Simulation summary

Ga3AlO6 (space group Cm), +0.8% biaxial strain in the (001) plane
functional: optB88-vdW
calculated direct band gap: 2.738 eV
lab value: Al0.5Ga1.5O3 (alloy, monoclinic beta, C2/m): band gap = 5.15 eV (film, XPS energy loss onset)

WReTe4 (space group P-6m2)
functional: LDA
remark: doubtful: it includes the strain energy of another functional's geometry
formation energy from the elements: 0.07 eV/atom

Sc2InGaN4 (space group R-3m)
functional: PBE
V/N: 11.5 A^3/atom

cubic perovskite BTO
functional: HSE06
calculated E_gap: 3.13 eV
lab value: band gap = 3.41 eV (thermal gap from high-temperature equilibrium conductivity (above 600 C), conductivity minimum vs PO2)

PtPdSe2S2 (space group P21/c), +0.8% equibiaxial strain in (001)
functional: PET-MAD-S 1.6 (machine-learned potential)
V/N: 22.8 A^3/atom

Pb2ZrHfO6 (space group Pmm2)
functional: vdW-DF-cx
conduction-band effective mass: 0.34 m_e

3R-tungsten disulfide (space group R3m)
functional: LDA
formation energy from the elements: -1.03 eV/atom
lab value: WS2 (P63/mmc): formation enthalpy = -62 kcal/mol (298 K)

Hf2W (space group Cmmm)
functional: PBE
DOS near E_F (about ±0.2 eV): 1.324 states/eV per atom